Computed values

We ran CHGNet 0.3.0+D3(BJ) (machine-learned potential) on trigonal scandium aluminum nitride (Sc2AlN3) [P-3m1] (uniaxial [0001] strain of +0.8%) and found that its lowest optical phonon at the zone centre (negative if imaginary) is 103.8 cm⁻¹.
Experimentally, OsZr (Pm-3m) has a volume of 17.37 Å³/atom (diffraction). When OsZr [Pm-3m] is calculated with MACE-MPA-0 (machine-learned potential), the volume is 17.8 Å³ per atom.